Calculated properties

| formula | space group | functional | atomic volume [Å^3/atom] | experiment |
|---|---|---|---|---|
| orthorhombic TiNiSi2 | Pmmn, no. 59 | DFT (LDA) | 12.7 | - |
| tetragonal Cd3F2Br4 | I4/mmm, no. 139 | DFT-PBE | 31.6 | - |
| orthorhombic TaSb3O8F4 | Fmmm, no. 69 | DFT-PBEsol | 14.8 | - |
| CuAu-ordered InGaSb2 | P-4m2, no. 115 | DFT-PBEsol | 31.5 | - |
| monoclinic Sc3B2Al3N8 | Pm, no. 6 | DFT-PBEsol | 10.6 | - |
| Se | C2 | PBE+D3(BJ) | 24.4 | Se (P21/c): volume = 30.13 Å³/atom (diffraction) |
| Pb2HfNbO6 | P4/mmm | MACE-MPA-0 (machine-learned potential) | 14.1 | - |
| bcc Fe | Im-3m | DFT-PBEsol | 10.8 | volume = 11.73 Å³/atom (diffraction) |
| orthorhombic WMoIrCoCu4 | Amm2, no. 38 | DFT-PBEsol | 12.7 | - |
| FeSi-type RuSi | P213, no. 198 | DFT-PBE | 13.3 | - |
| cubic Si5C3 | P-43m, no. 215 | DFT-PBEsol | 12.5 | - |
| orthorhombic LaRhO3 | Pnma, no. 62 | PET-MAD-S 1.6 (machine-learned potential) | 12.5 | volume = 12.43 Å³/atom (294 K, diffraction) |
| orthorhombic LiNO2 | Imm2, no. 44 | PBE+D3(BJ) | 10.3 | - |
| Au | Fm-3m | PW91 | 18.3 | volume = 16.96 Å³/atom (diffraction) |
| tetragonal LaYAl2O6 | P4/mmm, no. 123 | MACE-MPA-0+D3(BJ) (machine-learned potential) | 10.5 | - |
| orthorhombic Li4GeS2O2 | Cmcm, no. 63 | vdW-DF | 15.1 | - |
| hexagonal ZrS | P63/mmc, no. 194 | DFT-r2SCAN | 17.7 | ZrS (P4/nmm): volume = 19.88 Å³/atom (diffraction) |
| roquesite (CuInS2) | - | PET-OMat-S+D3(BJ) (machine-learned potential) | 20.9 | volume = 21.22 Å³/atom (diffraction) |
| Hf5CP2N2 | Cm | DFT-PBE | 14.5 | - |
| tetragonal KNa3Cu4Mo4N8 | I-4m2, no. 119 | DFT-PBE | 15.5 | - |
| monoclinic Mg2HgZnTe4 | C2, no. 5 | PBEsol+D3(BJ) | 30.9 | - |
| zinc-blende SiGe | - | MS2 | 21.4 | - |
| trigonal TiSnSi2O8 | P3m1, no. 156 | DFT-PBEsol | 21.4 | - |
| monoclinic TeSe | C2, no. 5 | DFT-PBEsol | 27.9 | - |